Computed values

tungsten diarsenide in C2/m, +2.4% biaxial strain in the (001) plane / r²SCAN / lattice constant a 9.295 Å / lattice constant b 3.431 Å / lattice constant c 7.640 Å / density 10.51 g/cm³ / mean distance to the nearest neighbour 2.581 Å / shortest distance from As to its first shell of neighbours 2.499 Å; vs experiment: WAs2 (C2/m): a = 9.079, b = 3.318, c = 7.692 Å (on the paper's own axes)
Sc6AsN5 in P31m / PBEsol / shear modulus (Hill average) 34.56 GPa / Young's modulus (Hill average) 94.44 GPa / elastic constant C11 184.9 GPa / elastic constant C12 121.9 GPa / elastic constant C13 107.4 GPa